Computed values

Mn2AlB2 MAB phase, +1% [100] uniaxial strain | DFT-PBE | calculated band-gap energy: 0.0 eV; vs expt.: unstrained Mn2AlB2 (Cmmm): band gap 0 eV (metallic, no gap)
Ga3AlN2As2 in Cm, No. 8 | DFT-PBE (remark: doubtful: it includes the strain energy of another functional's geometry) | enthalpy of formation: -0.3 eV/atom
tetragonal WSi2 | DFT-PBEsol | atomic volume: 13 Å³ per atom; vs expt.: volume 13.48 Å³/atom (diffraction)
Sc2GaN3 in C2/m, No. 12 | DFT-PBEsol | atomic volume: 11 Å³ per atom
InGa3Al2N6 in Cm, No. 8 | DFT-PBE | average electron effective mass: 0.19 m₀
Ga4PAs3 in Pc, No. 7, ε_biax = +3% in the (010) plane | GFN1-xTB (tight binding) | atomic volume: 25 Å³ per atom
HfTiO4 in I41md, +2.25% biaxial strain in the (001) plane, other dimensions held | DFT-PBEsol (remark: doubtful) | minimum first-shell coordination distance d_min of Ti: 1.962 Å
AlIn3SbN3 in R3m | MACE-MPA-0 (machine-learned potential) | second-order elastic constant C44: 34.75 GPa
BiSbSTe2 in R3m, No. 160 | r2SCAN+D4 | enthalpy of formation: -0.2 eV/atom
CaMgS2 in R-3m, on the lattice of SrMgS2 | DFT-PBEsol | Hill shear modulus: 32.35 GPa | E_VRH: 78.62 GPa | second-order elastic constant C11: 90.90 GPa | second-order elastic constant C12: 26.48 GPa | second-order elastic constant C13: 20.24 GPa
K2TaNbO6 in Fm-3m, No. 225 | MACE-MPA-0 (machine-learned potential) | E − E(Pm): 1.82 meV per atom
Ta3Al3C5 in P6_3/mmc, No. 194, under 10 GPa | DFT-PBEsol | atomic volume: 11 Å³ per atom
AuBiS2 in P3m1, No. 156, keeping the AuInS2 lattice | PBE+D3(BJ) | calculated band-gap energy: 0.0 eV
HfMo3Te8 in Pm | rVV10 | density: 7.576 g/cm3 | mean nearest-neighbour (NN) spacing: 2.801 Å | cell parameter a: 6.624 Å | unit cell dimension b: 3.583 Å | c-axis lattice parameter: 13.76 Å | lattice angle β of the conventional cell: 93.58 °
SnGeSi2O8 in Pm, No. 6 | DFT-PBE | cell parameter a: 4.401 Å | unit cell dimension b: 2.883 Å | c-axis lattice parameter: 8.967 Å | density: 5.481 g/cm3 | mean nearest-neighbour (NN) spacing: 1.848 Å | lattice angle β of the conventional cell: 90.10 °
K3Na2Cl5 in Immm, No. 71, +0.5% [010] uniaxial strain | DFT-PBE | atomic volume: 29 Å³ per atom